DFT results

formula; space group; system; experiment; theory; remark; volume [A^3/atom]
BCl3; P63/m; at 1 GPa; BCl3 (P63/m) at ambient pressure: volume 26.21 Å³/atom (diffraction); PBEsol+D3(BJ); -; 21.8
Cu2GeSe3; P31m; -; Cu2GeSe3 (Cc): volume 21.48 Å³/atom (293 K, diffraction); SOGGA; -; 21.1
hexagonal InGaO3; -; -; volume 11.42 Å³/atom (diffraction); LDA; -; 11.2
CaLaNi; I4mm; -; -; rMS-RPBEl; -; 28.4
ZrRuNiMg; F-43m; -; -; optB88-vdW; -; 15.7
Sc6Ni2RuIr3; C2/m; -; -; r²SCAN; -; 16.2
Si3CSn2; Imm2; biaxially strained by -1.5% in the (100) plane; -; PET-OMAD-S (machine-learned potential); -; 20.0
NaCdI3; C2/m; -; -; rVV10; -; 36.7
RbKAgSb; Ama2; -; -; vdW-DF-cx; -; 35.1
C40 TaSi2; P6422; -; volume 14.47 Å³/atom (diffraction); PBEsol; -; 14.3
In4AlGaAs4Sb2; P1; -; -; PBEsol; -; 28.2
As2OS2; Cmc21; -; -; BEEF-vdW; doubtful: it relaxed to a cell whose proportions differ from the given one's by over 8%; 22.6
SnPtO4; P2/m; -; -; r²SCAN; doubtful; 11.4
VP2; C2/m; under uniaxial strain of -1.6% in the [001] direction; -; r²SCAN; -; 13.5
RhAu2Zn4; I4/mmm; -; -; PBEsol; -; 15.8
K6O2S; P-31m; at 1.5 GPa; -; HSE06; -; 28.6
Hf4ZnGaN2; P-6m2; -; -; rVV10; -; 15.9
YRu2GeSi; Fmm2; -; -; AM05; -; 16.8
BaPbF6; R-3m; -; volume 15.08 Å³/atom (diffraction); r²SCAN; -; 15.9
MgLuCu2; Fm-3m; -; -; PBEsol; -; 16.8
SnBi2Te4; R-3m; -; -; GFN1-xTB (tight binding); -; 28.9
BaTe; Pm-3m; -; BaTe (Fm-3m): volume 42.62 Å³/atom (diffraction); PBEsol+D3(BJ); -; 34.8
Y2Co2In; Immm; -; -; HSE06; doubtful; 21.3
LaMn2Si2; I4/mmm; -; volume 17.96 Å³/atom (diffraction); PBEsol; -; 16.5